Task: estimate the r²SCAN result for a neutral In interstitial in La14InAl in P4/mmm (32-atom cell).
Answer: near-Fermi-level density of states (DOS, window half-width ≈ 0.4 eV) 1.249 states/eV per atom

Task: estimate the r²SCAN result for NbNaO3 in R3c, rhombohedral (remark: doubtful: two programs disagree under PBEsol).
Answer: average nearest-neighbor distance 1.987 Å

Q: What does DFT-LDA give for substitutional Pb on the Al site (PbAl) in AlAg3 in C2/m, monoclinic (substituted fraction x = 1/8) (remark: doubtful: it includes the strain energy of another functional's geometry)?
A: The substitution energy is 1.20 eV.

Task: estimate the HISS result for CdBaOPo in P63mc, hexagonal.
Answer: calculated minimum direct band gap 1.765 eV

Task: estimate the SCAN+rVV10 result for the (110) facet of CrW3 in Fm-3m, cubic (8.7 Å thin film).
Answer: work function 4.96 eV

Task: estimate the optB88-vdW result for Zn4B6O13 in I-43m, cubic.
Answer: calculated largest E_g near the Fermi energy 3.569 eV and calculated energy gap between occupied and unoccupied states 3.569 eV
As measured, it has a band gap of 5.71 eV (UV cutoff edge in transmission).

Q: What does optB88-vdW give for substitutional Fe on the Co site (FeCo) (site 4 of 8) in Ni3Co8Rh5 in P3m1, trigonal (with 12.5% iron)?
A: The near-Fermi-level density of states (DOS, window half-width ≈ 0.4 eV) is 1.247 states/eV per atom, the spin polarisation in the vicinity of the Fermi level is -24.32 %, the total spin magnetic moment of the cell is 17.64 Bohr magnetons and the maximum local spin moment is 2.623 Bohr magnetons.

Q: What does GGA-PBEsol give for Hf substituting for Zr in ZrRuRhGa in F-43m (1 in 8)?
A: The substitution energy is -0.16 eV.

Task: estimate the HSE result for Ba2NF in R-3m, rhombohedral (remark: doubtful: it includes the strain energy of another functional's geometry).
Answer: ΔE_f -1.78 eV/atom

Q: What does r²SCAN give for substitutional Ir on the Si site (IrSi) in monoclinic Sr2SiO4 (substituted fraction x = 1/4) (remark: doubtful)?
A: The calculated largest E_g near the Fermi energy is 1.695 eV.

Q: What does r²SCAN give for the (010) facet of ordered Mg1.5Zn4.5Al in Immm, orthorhombic (9.5 Å thin film)?
A: The specific surface energy is 1.05 J m-2.

Q: What does MACE-MPA-0 (machine-learned potential) give for Al4Co2Ru3Nb in P4mm, tetragonal?
A: The lowest optical phonon frequency at Γ (imaginary shown as negative) is 73.98 cm-1.

Task: estimate the HSE03 result for neutral O in an interstitial position (O(i)) in AgPd5 in P4/mmm, tetragonal (54-atom supercell).
Answer: near-Fermi-level density of states (DOS, window half-width ≈ 0.4 eV) 1.026 states/eV per atom

Task: estimate the rSCAN result for AgLi2FrS2 in C2/m, monoclinic.
Answer: electron effective mass m* 0.45 m₀

Q: What does PET-OMAD-S (machine-learned potential) give for substitutional Sb on the Te site (SbTe) (site 3 of 3) in Sr2GeTe4 in Ama2, orthorhombic (substituted fraction x = 1/16)?
A: The substitution energy is 1.39 eV.

Task: estimate the DFT-LDA result for the (110) facet of SnV2 in I4/mmm, tetragonal (11.4 Å thin film).
Answer: near-Fermi-level density of states (DOS, window half-width ≈ 0.2 eV) 1.218 states/eV per atom